Simulation summary

crystal, symmetry, case, theory, remark, result, measured
sodium thiophosphate (Na₃PS₄), I4̄2m, -, PBE, -, mass per unit volume 1.797 g/cm3; ⟨dNN⟩ 2.343 Å; unit-cell parameter a 6.190 Å; c lattice constant 11.01 Å; average distance from the Na site to its 4 nearest neighbors 2.801 Å, "Na3PS4 (cubic, I-43m): density 2.2 g/cm³ (approximate value)"
ordered In₀.₅Ga₀.₅N, P3m1, biaxially strained by +2% in the (0001) plane, SevenNet-l3i5 (machine-learned potential), without LO-TO splitting, ω_max(Γ) 599 cm^-1, -
PtPdSi₂, Pm, -, SCAN, doubtful: it includes the strain energy of another functional's geometry, formation energy per atom -0.71 eV per atom, -
Ge₃C₂, Imm2, -, rev-vdW-DF2, -, longest center-to-vertex distance in the C coordination polyhedron 1.949 Å, -
zinc-blende Si₀.₅Ge₀.₅, F4̄3m, shear strain of +1.8% between the [110] and [001] directions, GW (G₀W₀@PBE), -, "theoretical direct gap Eg,dir 2.416 eV", -
Mg₂SnGeO₆, R3, uniaxial strain ε = -0.8% along [11̄00], MACE-MPA-0 (machine-learned potential), -, strain energy 0.516 meV atom⁻¹; uniaxial normal stress (compression negative) -1.900 GPa, -
cubic rubidium sulphide, -, -, LDA, -, average electron effective mass 0.32 mₑ, -
ordered Hf₀.₅Ti₀.₅O₂, C2/m, uniaxial strain ε = +1.5% along [010], PBEsol, doubtful, harmonic average of the effective mass of holes over crystal directions 1.780 mₑ, -
MoSSe, -, sheet, MACE-MPA-0 (machine-learned potential), without LO-TO splitting, ω_max(Γ) 410 cm^-1, -
β-silicon nitride, P6₃/m, uniaxial strain ε = +0.8% along [0001], GFN1-xTB (tight binding), -, theoretical Eg 4.95 eV, unstrained Si3N4 (amorphous): band gap 5.0 eV (298 K)
NaTaN₂, R3̄m, "(0001)-plane biaxial strain: +4.5%, cell clamped out of plane", PBEsol, -, ⟨dNN⟩ 2.257 Å; shortest Ta–X distance (X in the first shell) 2.147 Å; longest center-to-vertex distance in the Ta coordination polyhedron 2.147 Å, -
grattarolaite (Fe₃PO₇), -, biaxially strained by -2.4% in the (0001) plane, PBE, not the ground state; doubtful, harmonic average of the effective mass of holes over crystal directions 2.481 mₑ, -
In₃Ga₄AlAs₈, Pm, lattice parameters set to In₃Ga₄AlP₈ values, PBE, -, harmonic average of the effective mass of holes over crystal directions 0.106 mₑ, -
ordered Mg₀.₂₅Cd₀.₇₅S, Pm, -, r²SCAN, -, harmonic average of the effective mass of holes over crystal directions 0.510 mₑ, -
Cd₃HgSTe₃, Ima2, -, revPBE+D3, -, harmonic average of the effective mass of holes over crystal directions 0.233 mₑ, -
NiAs-type MoN, P63/mmc, -, MS2, -, electronic density of states near the Fermi level (within about 0.2 eV) 0.452 states/eV per atom; mean Fermi velocity ⟨vF⟩ 7.161 10⁵ m/s, -
WN2, P-6m2, "+2% uniaxial strain along [1-100], other dimensions held", SevenNet-0 (machine-learned potential), -, strain energy 5.222 meV atom⁻¹; uniaxial normal stress (compression negative) 8.620 GPa, -
In₂GaAsSb₂, Pmn2₁, -, PBEsol, -, longest center-to-vertex distance in the As coordination polyhedron 2.674 Å, -
WMoS₂Se₂, Cm, biaxially strained by -1.5% in the (100) plane, r²SCAN+rVV10, -, harmonic average of the effective mass of holes over crystal directions 0.873 mₑ, -
wurtzite AlP, P63mc, +2% uniaxial strain along [1-100], PBEsol, -, V/N 21.0 Å3/atom, -
Ag₂GeS₃, Cc, -, optB88-vdW, -, "theoretical direct gap Eg,dir 0.273 eV", "Ag2GeS3 (Cmc21): smallest direct gap 2.13 eV (powder, UV-vis diffuse reflectance)"
NbSiCSn, P3m1, -, rVV10, -, mass per unit volume 6.059 g/cm3; ⟨dNN⟩ 2.249 Å; unit-cell parameter a 3.188 Å; c lattice constant 23.52 Å; mean distance between the Nb site and its first-shell neighbors 2.959 Å, -
PZT 50/50 (Pb₂ZrTiO₆), Pmm2, -, MACE-MPA-0 (machine-learned potential), doubtful: it relaxed to a cell whose proportions differ from the given one's by over 8%; without LO-TO splitting, ω_max(Γ) 739 cm^-1, -
ordered GaSe₀.₅S₀.₅, R3m, shear strain of +3.38% between the [11̄00] and [0001] directions, r²SCAN+D3(BJ), doubtful, average electron effective mass 0.40 mₑ, -